Computed values

YbCl2 [P42/mnm] by DFT-HSE06 => volume 29.9 Å³ per atom [experiment: YbCl2 (Pbca): volume 25.61 Å³/atom (diffraction)]
tetragonal Ag2CuPS4 [P-421m] by DFT-HSE06 => net moment 0.00 μB per atom
Ir4Al5 [I4/mmm] by DFT-r2SCAN => volume 13.7 Å³ per atom
LiCo3Ga4 [Im-3m] by r²SCAN+rVV10 (remark: the magnetic order is undecided) => largest atomic moment 0.91 μB, magnetisation 0.00 T, size of the spin polarisation at Fermi level 0.00 %, lead of parallel spins over the best other order -4 meV per magnetic atom
trigonal Li2ZnZr2N4 [P3m1] by DFT-HSE06 => volume 11.1 Å³ per atom
Mg5SnV12O36 [C2/m], no spin by DFT-r2SCAN => energy of formation -2.59 eV per atom
tetragonal Gd2O2Te [I4/mmm] by r²SCAN+rVV10 => density 8.07 g/cm³, cohesive energy 6.60 eV/atom
chalcopyrite CuGaTe2 [I-42d], (101) surface by DFT-r2SCAN => surface energy 0.43 J/m²
tetragonal YSc2Si2 [I4/mmm] by DFT-r2SCAN => density 3.67 g/cm³, energy above competing phases 135 meV/atom, cohesive energy 5.00 eV/atom, states at Fermi level 0.65 per eV per atom
monoclinic Ba18Y11BiMo6O54 [C2/m] by DFT-r2SCAN => theoretical band gap 0.26 eV
rhombohedral KYNb6Cl18 [R3] by r²SCAN+rVV10 => net moment 0.00 μB per atom
tetragonal Sc2Fe3Si5 [P4/mnc], (201) face by DFT-r2SCAN => surface energy 1.87 J/m²
Hf(CN2)2 [R-3] by DFT-r2SCAN => bulk modulus 40 GPa
tetragonal HfTa2Hg [P4/nmm] by DFT-r2SCAN => theoretical band gap 0.00 eV
trigonal CsHf12B27 [P-3m1] by DFT-r2SCAN => volume 12.6 Å³ per atom
trigonal Zr12Co4As13 [P-3m1] by DFT-r2SCAN => volume 18.9 Å³ per atom
orthorhombic CaY4AgAlBi [Ima2], neutral vacancy on the bismuth sublattice (VBi), under bismuth-rich conditions by DFT-r2SCAN => defect formation energy 3.87 eV
tetragonal SrIn2S4 [I422] by DFT-HSE06 => theoretical band gap 3.26 eV
orthorhombic KOH [Cmcm] by DFT-r2SCAN => density 2.13 g/cm³, cohesive energy 3.43 eV/atom [experiment: KOH (P21/m): density 2.1 g/cm³ (specific gravity), cohesive energy 980.82 kJ/mol, or 3.3885 eV per atom (enthalpy of atomisation at 298.15 K)]
monoclinic Li7Sr4CuSi4O16 [P2] by DFT-r2SCAN => net moment 0.00 μB per atom
rhombohedral WAs6O12 [R-3] by DFT-r2SCAN => energy of formation -1.43 eV per atom
MgHfGe3O9 [R-3] by DFT-r2SCAN => net moment 0.00 μB per atom
α-LiAlO2 [R-3m], start: r²SCAN by GW (G0W0 from r²SCAN) => theoretical band gap 10.10 eV
cubic Hf4Os7Ge6 [Im-3m] by DFT-r2SCAN => energy of formation -0.49 eV per atom